| Formula | Space group | System | Theory | Result | measured |
|---|---|---|---|---|---|
| Sn3S2Se4 | C2/m | - | r²SCAN+D3(BJ) | lattice constant a 13.95 Å; lattice constant b 3.773 Å; lattice constant c 8.949 Å; density 5.381 g/cm³; mean distance to the nearest neighbour 2.644 Å; β of the conventional cell 105.3 ° | - |
| Sc2Ge2Se5 | P-3m1 | - | LDA | volume 22.0 Å³ per atom | - |
| MgZn3O4 | Amm2 | (010) surface, 3.9 Å film | PBEsol | surface energy 2.88 J/m² | - |
| D019 MoCo3 | P63/mmc | (10-10) surface, 4.4 Å film | PBE | net magnetic moment 0.59 μB per atom | - |
| LaLuS3 | P21/m | (100) surface, 13.7 Å film | PBE | mean distance to the nearest neighbour 2.694 Å; distance between the film's outermost nuclei 13.30 Å; shortest distance between two atoms 2.520 Å | - |
| Ba3HfPb2O9 | P4/mmm | neutral barium vacancy (site 1 of 2), periodic cell with 30 atoms | r2SCAN | density of states within about 0.4 eV of the Fermi level 0.656 states/eV per atom | - |
| NiAs2 | - | (001)-oriented slab, about 9 Å thick, with iron in place of the outermost nickel | PBEsol | mean distance to the nearest neighbour 2.273 Å; height between the outermost atoms 6.792 Å; distance from a replaced site to the nearest atom of the rest of the film 2.235 Å | - |
| TiMoGe2Si2 | C2 | (100) surface, 6.3 Å film | PBE | surface energy 1.57 J/m² | - |
| YScN2 | C2/m | - | PBEsol | lowest optical phonon at the zone centre (negative if imaginary) 97.10 cm⁻¹ | - |
| SrCaZn4P4 | C2/m | (010) surface, 6.0 Å film | PBEsol | surface energy 0.85 J/m² | - |
| Ga2AlPAs2 | P3m1 | (11-20) surface, 4.0 Å film | PBE+D3(BJ) | theoretical band gap 1.78 eV | - |
| InAlSb2 | R3m | silicon dopant on an aluminum site, biaxial ε_∥ = +0.75% in (0001) ({111} in cubic indices), 1/7 substitution | PBEsol | substitution energy 1.38 eV | - |
| WNbSe2Te2 | P3m1 | neutral niobium on the tellurium site (next to 3 Nb), periodic cell with 24 atoms | PBE+D3(BJ) | mean outward shift of the defect site's first shell of neighbours -0.082 Å; largest shift of a host atom 0.200 Å | - |
| rock-salt SnSe (1 1 0) surface | Fm-3m | 12.6 Å thick film | LDA | ionization potential 4.62 eV | SnSe (orthorhombic (GeS-type, Pnma)): ionisation energy = 4.92 eV ((100) face, XPS secondary cut-off) |
| GeSn3O8 | Immm | phosphorus dopant on an oxygen site (site 3 of 3), 1 out of 16 | r2SCAN | lattice constant a 6.348 Å; lattice constant b 6.885 Å; lattice constant c 6.675 Å; mean distance from the doped site to its 3 nearest neighbours 2.306 Å; change in volume per atom 6.271 % | - |
| thortveitite-type In2Si2O7 (1 1 0) surface | - | 10.5 Å thick film | SevenNet-l3i5 (machine-learned potential) | surface energy 0.78 J/m² | - |